Calculated properties

tetragonal IrCo$_{2}$Ni (P4/mmm), at 8 GPa by DFT-PBE -> unit-cell edge length a 2.574 Å, length of lattice vector c 6.975 Å, crystallographic density D$_{x}$ 13.25 g/cm3, mean nearest-neighbor separation 2.491 Å, minimum distance from Ir to its nearest neighbors 2.574 Å, distance from iridium to the furthest atom in its first coordination sphere 2.579 Å
WMoS3Se (Pm) by PBE+D3(BJ) -> unit-cell edge length a 5.507 Å, b lattice parameter 3.183 Å, length of lattice vector c 12.32 Å, crystallographic density D$_{x}$ 6.998 g/cm3, mean nearest-neighbor separation 2.422 Å, angle between the a and c axes of the conventional cell 90.03 °
Na3SbS4 (I-43m) by DFT (r2SCAN) -> unit-cell edge length a 7.165 Å, crystallographic density D$_{x}$ 2.880 g/cm3, mean nearest-neighbor separation 2.569 Å, minimum distance from S to its nearest neighbors 2.347 Å, distance from sulfur to the furthest atom in its first coordination sphere 2.347 Å [experimental value: a = 7.191 Å (cubic)]
orthorhombic Th$_{2}$CeO$_{6}$ (Immm) by DFT (r2SCAN) -> unit-cell edge length a 3.928 Å, b lattice parameter 5.549 Å, length of lattice vector c 11.76 Å, crystallographic density D$_{x}$ 9.069 g/cm3, mean nearest-neighbor separation 2.385 Å, minimum distance from Ce to its nearest neighbors 2.375 Å
WMoN2 (P63/mmc) by DFT-PBEsol -> unit-cell edge length a 2.831 Å, length of lattice vector c 11.43 Å, crystallographic density D$_{x}$ 12.88 g/cm3, mean nearest-neighbor separation 2.159 Å, minimum distance from W to its nearest neighbors 2.196 Å, distance from tungsten to the furthest atom in its first coordination sphere 2.196 Å
orthorhombic Pd$_{3}$Sn (Pmmn), (100) in-plane biaxial strain of -0.8% by DFT-PBEsol -> unit-cell edge length a 4.628 Å, b lattice parameter 5.668 Å, length of lattice vector c 4.743 Å, crystallographic density D$_{x}$ 11.69 g/cm3, mean nearest-neighbor separation 2.752 Å, minimum distance from Sn to its nearest neighbors 2.751 Å
monoclinic Ga$_{6}$P$_{4}$SbAs (Pm) by DFT-PBEsol -> unit-cell edge length a 6.841 Å, b lattice parameter 3.948 Å, length of lattice vector c 9.667 Å, crystallographic density D$_{x}$ 4.699 g/cm3, mean nearest-neighbor separation 2.380 Å, angle between the a and c axes of the conventional cell 90.04 °
tetragonal Cd$_{2}$FeGe$_{2}$O$_{7}$ (P$\bar{4}$2$_{1}$m) by PBE+U -> unit-cell edge length a 8.150 Å, length of lattice vector c 5.136 Å
scheelite-type zirconium(IV) silicate, (001) in-plane biaxial strain of -1% by DFT-PBE -> unit-cell edge length a 4.724 Å, length of lattice vector c 10.72 Å, crystallographic density D$_{x}$ 5.088 g/cm3, mean nearest-neighbor separation 1.739 Å, minimum distance from O to its nearest neighbors 1.660 Å, distance from oxygen to the furthest atom in its first coordination sphere 1.660 Å [experimental value: unstrained ZrSiO4 (reidite, scheelite type, I41/a): density 5.16 g/cm³; unstrained ZrSiO4 (scheelite, I41/a): a = 4.734 Å]
monoclinic PdNiGeSi (Pm) by DFT (r2SCAN) -> unit-cell edge length a 5.475 Å, b lattice parameter 3.433 Å, length of lattice vector c 11.96 Å, crystallographic density D$_{x}$ 7.853 g/cm3, mean nearest-neighbor separation 2.364 Å, angle between the a and c axes of the conventional cell 90.05 °
rhombohedral MnNiTe$_{2}$ (R$\bar{3}$m) by DFT-PBEsol -> unit-cell edge length a 3.795 Å, length of lattice vector c 18.92 Å, crystallographic density D$_{x}$ 7.788 g/cm3, mean nearest-neighbor separation 2.667 Å
tetragonal Sr$_{2}$CdInBi$_{4}$ (I$\bar{4}$m2) by DFT-PBE -> unit-cell edge length a 4.881 Å, length of lattice vector c 21.57 Å, crystallographic density D$_{x}$ 8.006 g/cm3, mean nearest-neighbor separation 3.328 Å
In2B5AlN8 (P3m1), +2% biaxial strain in the (0001) plane by DFT-PBE -> unit-cell edge length a 2.919 Å, length of lattice vector c 19.51 Å, crystallographic density D$_{x}$ 4.876 g/cm3, mean nearest-neighbor separation 1.650 Å, minimum distance from N to its nearest neighbors 1.480 Å, distance from nitrogen to the furthest atom in its first coordination sphere 1.823 Å
rhombohedral In$_{2}$AlN$_{3}$ (R3) by DFT-PBEsol -> unit-cell edge length a 5.861 Å, length of lattice vector c 16.53 Å, crystallographic density D$_{x}$ 6.051 g/cm3, mean nearest-neighbor separation 1.993 Å
tetragonal GaAl$_{2}$As$_{3}$ (I$\bar{4}$m2) by DFT-PBE -> unit-cell edge length a 4.062 Å, length of lattice vector c 17.18 Å, crystallographic density D$_{x}$ 4.083 g/cm3, mean nearest-neighbor separation 2.482 Å, minimum distance from Al to its nearest neighbors 2.480 Å, distance from aluminum to the furthest atom in its first coordination sphere 2.483 Å
trigonal In$_{3}$GaTeSe$_{3}$ (P3m1) by PBE+D3(BJ) -> unit-cell edge length a 4.029 Å, length of lattice vector c 33.46 Å, crystallographic density D$_{x}$ 5.499 g/cm3, mean nearest-neighbor separation 2.652 Å, minimum distance from Te to its nearest neighbors 2.791 Å, distance from tellurium to the furthest atom in its first coordination sphere 2.793 Å
Fe2S3O12 (R-3), +1% biaxial strain in the (0001) plane by DFT-PBEsol -> unit-cell edge length a 8.364 Å, length of lattice vector c 22.18 Å, crystallographic density D$_{x}$ 2.965 g/cm3, mean nearest-neighbor separation 1.539 Å, minimum distance from O to its nearest neighbors 1.476 Å, distance from oxygen to the furthest atom in its first coordination sphere 1.481 Å [experimental value: unstrained Fe2S3O12 (mikasaite, R-3): a = 8.14, c = 21.99 Å; unstrained Fe2S3O12 (rhombohedral, R-3): density 3.1 g/cm³ (298 K)]
Ruddlesden-Popper distrontium titanate, at 2 GPa by DFT (r2SCAN) -> unit-cell edge length a 3.876 Å, length of lattice vector c 12.55 Å, crystallographic density D$_{x}$ 5.055 g/cm3, mean nearest-neighbor separation 2.102 Å, minimum distance from O to its nearest neighbors 1.938 Å, distance from oxygen to the furthest atom in its first coordination sphere 1.988 Å [experimental value: Sr2TiO4 (I4/mmm) at ambient pressure: a = 3.885, c = 12.59 Å (powder diffraction), density 4.7 g/cm³]
tetragonal Fe$_{2}$Co$_{3}$Pt$_{3}$ (P$\bar{4}$m2) by DFT-PBE -> unit-cell edge length a 3.742 Å, length of lattice vector c 7.492 Å, crystallographic density D$_{x}$ 13.83 g/cm3, mean nearest-neighbor separation 2.606 Å, minimum distance from Fe to its nearest neighbors 2.591 Å, distance from iron to the furthest atom in its first coordination sphere 2.705 Å
cubic MoSi (P2$_{1}$3) by DFT (r2SCAN) -> unit-cell edge length a 4.860 Å, crystallographic density D$_{x}$ 7.175 g/cm3, mean nearest-neighbor separation 2.430 Å
cubic Mn$_{6}$AlGaC$_{2}$ (Fm$\bar{3}$m), uniaxially strained by -1.6% along [111] by DFT-PBE -> unit-cell edge length a 7.608 Å, crystallographic density D$_{x}$ 6.796 g/cm3, mean nearest-neighbor separation 2.056 Å, minimum distance from Al to its nearest neighbors 2.671 Å, distance from aluminum to the furthest atom in its first coordination sphere 2.708 Å, avg. transverse strain ε$_{T}$ 0.491 %
trigonal Ga$_{6}$P$_{5}$As (P3m1) by DFT-PBE -> unit-cell edge length a 3.912 Å, length of lattice vector c 19.34 Å, crystallographic density D$_{x}$ 4.199 g/cm3, mean nearest-neighbor separation 2.397 Å, minimum distance from As to its nearest neighbors 2.432 Å, distance from arsenic to the furthest atom in its first coordination sphere 2.486 Å
monoclinic Co$_{2}$NiAs$_{2}$O$_{8}$ (P2$_{1}$/c) by PBE+U -> unit-cell edge length a 6.054 Å, b lattice parameter 4.961 Å, length of lattice vector c 10.59 Å, angle between the a and c axes of the conventional cell 91.60 °
monoclinic Fe$_{3}$Co$_{3}$Pd$_{2}$Ni$_{4}$ (Cm), uniaxially strained by +3.6% along [100] by DFT-PBEsol -> unit-cell edge length a 4.522 Å, b lattice parameter 7.484 Å, length of lattice vector c 8.318 Å, crystallographic density D$_{x}$ 9.480 g/cm3, mean nearest-neighbor separation 2.456 Å, minimum distance from Ni to its nearest neighbors 2.435 Å